Computed values

HSE06, corrected for spin-orbit coupling run on thallium copper niobium selenide (Tl3CuNb2Se12) (space group P2_1/c) (remark: it relaxed far from the starting structure) finished: computed direct band gap = 1.74 eV
PBE0 run on strontium hafnate (space group Pnma), geometry: r2SCAN finished: computed direct band gap = 6.61 eV; vs observed: SrHfO3 (Pnma): band gap = 6.1 eV (film, spectroscopic ellipsometry)
vdW-DF2 run on alpha-niobium dioxide finished: computed direct band gap = 0.60 eV
DFT-PBE run on AgPdI3O9 (space group P-1) (remark: it relaxed far from the starting structure) finished: computed direct band gap = 1.51 eV
r2SCAN, corrected for spin-orbit coupling run on gold monoselenide (space group C2/m) finished: computed direct band gap = 1.19 eV
HSE06, corrected for spin-orbit coupling run on lead bismuth selenide (Pb7Bi4Se13) (space group C2/m) finished: computed direct band gap = 0.42 eV; vs observed: band gap = 0.29 eV (monoclinic)
DFT-r2SCAN run on cotunnite-type PbBr2 (space group Pnma) finished: computed direct band gap = 3.66 eV; vs observed: optical gap = 3.93 eV (8 K, two-photon excitation spectroscopy)
HLE17 run on alpha-Sb5O7I, geometry: r2SCAN-rVV10 finished: computed direct band gap = 3.04 eV; vs observed: optical gap = 3.3 eV (2MC, single crystal, 298 K, optical absorption edge)